{"formula": "cubic Cu (copper)", "sg": "Fm-3m", "xc": "rVV10", "B0 [GPa]": 137, "experiment": "bulk modulus = 137.1 GPa (300 K, ultrasonic pulse-echo)"}
{"formula": "orthorhombic InSbS4", "sg": "Cmmm", "xc": "LAK", "calculated Eg [eV]": 0.0}
{"formula": "cubic strontium titanium oxide", "case": "biaxial ε∥ = +1.5%, (001) plane", "xc": "hybrid DFT (HSE06)", "calculated Eg (direct) [eV]": 3.637, "experiment": "unstrained SrTiO3 (cubic perovskite, Pm-3m): smallest direct gap = 3.75 eV (Γ-Γ)"}
{"formula": "trigonal Ge7Si", "sg": "P3m1", "case": "biaxial ε∥ = +0.5%, (0001) plane", "xc": "DFT-PBE", "average volume per atom [Å^3/atom]": 24}
{"formula": "rhombohedral ZnCdSn2O6", "sg": "R3", "xc": "MACE-MPA-0 (machine-learned potential)", "Voigt–Reuss–Hill shear modulus [GPa]": 35.60, "isotropic Young's modulus in the Voigt–Reuss–Hill (VRH) scheme [GPa]": 97.81, "elastic constant C11 [GPa]": 248.2, "elastic constant C12 [GPa]": 124.6, "elastic constant C13 [GPa]": 74.96, "elastic constant C33 [GPa]": 162.2}
{"formula": "tetragonal Pb2HfTaO6", "sg": "P4/mmm", "xc": "revPBE", "density of states within about 0.2 eV of the Fermi energy [states/eV per atom]": 0.332}
{"formula": "δ′-niobium(III) nitride", "sg": "P63/mmc", "case": "[0001] axis strained uniaxially by +1%", "xc": "MACE-MPA-0 (machine-learned potential)", "lowest optical phonon frequency at Γ (imaginary shown as negative) [cm-1]": 184.9}
{"formula": "trigonal PbGe5C2", "sg": "P3m1", "case": "at 8 GPa", "xc": "rVV10", "remark": "doubtful: the k-mesh, or the interpolation on it, may be too coarse", "density of states within about 0.2 eV of the Fermi energy [states/eV per atom]": 0.230}
{"formula": "orthorhombic WMo3S8", "sg": "Pmm2", "case": "biaxial ε∥ = +1%, (010) plane", "xc": "PBE+D3(BJ)", "hole conductivity effective mass (directional harmonic mean) [m₀]": 0.660, "E_strain [meV/atom]": 3.034, "⟨σ∥⟩ (tension positive) [GPa]": 2.870}
{"formula": "YAl4BN6", "sg": "P3m1", "case": "at 6 GPa", "xc": "HSE06@PBE", "calculated Eg [eV]": 4.0}
{"formula": "tetragonal Pb2SiO4 (dilead silicate)", "sg": "I4/mmm", "xc": "DFT-PBE", "effective mass of electrons [m₀]": 0.33}
{"formula": "rhombohedral GaSb (gallium(III) antimonide)", "sg": "R-3m", "xc": "DFT-PBEsol", "density of states within about 0.2 eV of the Fermi energy [states/eV per atom]": 0.511, "average vF [10⁵ m/s]": 12.89}
{"formula": "hexagonal ZnTe (zinc telluride)", "sg": "P63mc", "case": "[0001] axis strained uniaxially by -0.5%", "xc": "Stillinger-Weber (force field)", "E_strain [meV/atom]": 0.130, "uniaxial stress (tension positive) [GPa]": -0.290}
{"formula": "trigonal AgAlTe2 (silver aluminum ditelluride)", "sg": "P-3m1", "xc": "PW91", "average volume per atom [Å^3/atom]": 25, "experiment": "AgAlTe2 (I-42d): volume = 29.31 Å³/atom (diffraction)"}
{"formula": "rhombohedral Li2Si", "sg": "R-3m", "xc": "PBE+D2", "density of states within about 0.2 eV of the Fermi energy [states/eV per atom]": 0.182}
{"formula": "trigonal Hg3STe2", "sg": "P-3m1", "xc": "DFT-PBEsol", "average volume per atom [Å^3/atom]": 25}